compound & symmetry & case & theory & remark & result & experiment \\
\hline
TiPt4Al & Cmmm & +1% biaxial strain in the (001) plane & WC & - & DOS within ~0.2 eV of E$_{F}$ 0.433 states/eV per atom & - \\
monoclinic Sr$_{2}$SbSnAs & P2$_{1}$/m, #11 & - & PBEsol & doubtful & static dielectric constant 17 & - \\
monoclinic IrSnTe & P2$_{1}$/c, #14 & on the lattice of IrSnSe & r2SCAN & - & mean distance to the closest neighbouring atom 2.558 Å; Te-site bond length averaged over the 4 nearest neighbours 2.608 Å & - \\
orthorhombic SrAgIn & Imm2, #44 & - & PET-OMAD-S (machine-learned potential) & - & lowest optical phonon frequency at Γ (imaginary shown as negative) 58.09 1/cm & - \\
Ta2PtTi3 & R-3m & - & PET-OMat-S (machine-learned potential) & - & C44 87.74 GPa; ν (Hill average) 0.303; isotropic aggregate V$_{P}$ 4.639 km s⁻¹; transverse elastic wave velocity in the polycrystal 2.467 km s⁻¹; θ$_{D}$^el 319.4 K & - \\
cubic LiNbRhGa & F-43m, #216 & - & MS1 & - & formation enthalpy -0.6 eV per atom & - \\
CsRbNa2BrCl3 & Cm & - & M11 & - & calculated smallest direct gap 9.636 eV & - \\
monoclinic Zn$_{7}$Se$_{4}$S$_{2}$Te & Cm, #8 & - & PBEsol & doubtful & orientationally averaged electronic relative permittivity ε$_{r}$,∞ 7.350; zero-frequency electronic refractive index (directional average) 2.711 & - \\
hexagonal Cd$_{2}$MnO$_{3}$ & P6$_{3}$mc, #186 & - & PBEsol & not the ground state & formation enthalpy -1.1 eV per atom & - \\
trigonal Y$_{2}$In$_{3}$Ga$_{3}$N$_{8}$ & P3m1, #156 & - & r2SCAN & - & lattice parameter along the a axis 3.464 Å; length of lattice vector c 22.51 Å; theoretical density 5.986 g/cc; mean distance to the closest neighbouring atom 2.061 Å & - \\
SnPb3S3Se & Pmmm & - & PBEsol & - & calculated band gap E$_{g}$ 0.0 eV & - \\
Se & P3121 & +0.75% shear strain between [11-20] and [0001] & rev-vdW-DF2 & doubtful: the differences between the cells may be largely numerical noise or rounding & lattice thermal conductivity at 300 K, averaged over x, y and z 2.767 W/mK; lattice thermal conductivity perpendicular to the c axis at 300 K 1.697 W/mK; phonon thermal conductivity along the c-axis at 300 K 4.907 W/mK; orientation-averaged phonon thermal conductivity at 300 K for isotopically pure material 2.820 W/mK & unstrained Se (P3121): thermal conductivity 2.04 W/(m K) (300 K), thermal conductivity 4.52 W/(m K) (along c, 300 K, compiled reference value); unstrained Se (gray, P3121): thermal conductivity 1.31 W/(m K) (in the basal plane, 300 K) \\
monoclinic Zr$_{3}$TiN$_{4}$O$_{2}$ & Cm, #8 & - & r2SCAN+rVV10 & doubtful & directionally averaged hole effective mass (harmonic mean) 1.580 m_e & - \\
trigonal Mg$_{4}$HgZnTe$_{6}$ & P3m1, #156 & - & r2SCAN & - & formation enthalpy -0.8 eV per atom & - \\
Na2CaO2 & P-3m1 & - & WC & - & lowest optical phonon frequency at Γ (imaginary shown as negative) 166.5 1/cm & - \\
rhombohedral SrCu$_{4}$P$_{2}$ & R-3m, #166 & - & r2SCAN+D3(BJ) & - & volume 15 Å³ per atom & - \\
cubic Mg$_{4}$Au$_{4}$GaSn$_{3}$ & P-43m, #215 & - & PBEsol & without LO-TO splitting & maximum zone-center phonon frequency (no LO-TO splitting) 238 1/cm & - \\
tetragonal Al$_{3}$As$_{2}$Sb & I-4m2, #119 & - & PET-OMat-S+D3(BJ) (machine-learned potential) & - & arithmetic mean of the Voigt and Reuss shear moduli 34.64 GPa; Hill Young's modulus E$_{H}$ 88.54 GPa; C11 120.5 GPa; C12 28.22 GPa; C13 51.30 GPa; C33 95.94 GPa & - \\
monoclinic Ti$_{6}$C$_{3}$N$_{2}$ & C2/m, #12 & - & r2SCAN+SOC & - & DOS within ~0.4 eV of E$_{F}$ 0.343 states/eV per atom & - \\
Na2Ni3Se4 & Fmmm & - & r2SCAN & - & formation enthalpy -0.6 eV per atom & - \\
rhombohedral LiRuAs$_{2}$O$_{6}$ & R3, #146 & - & PBEsol & not the ground state & incompressibility 35 GPa & - \\
zinc-blende HgSe & F-43m & +1% biaxial strain in the (110) plane & r2SCAN & - & ΔE vs. the undeformed cell 1.268 meV atom⁻¹; avg. in-plane stress (+ = tension) 0.705 GPa & - \\
rhombohedral BaTiO3 & R3m & -2.4% uniaxial strain along [1-100], other dimensions held & PBEsol & - & calculated band gap E$_{g}$ 2.0 eV & unstrained BaTiO3 (perovskite, P4mm): band gap 3.3 eV (approximate) \\
Ag4TiSe4 & I-42m & - & PET-OMAD-S+D3(BJ) (machine-learned potential) & - & volume 23 Å³ per atom & - \\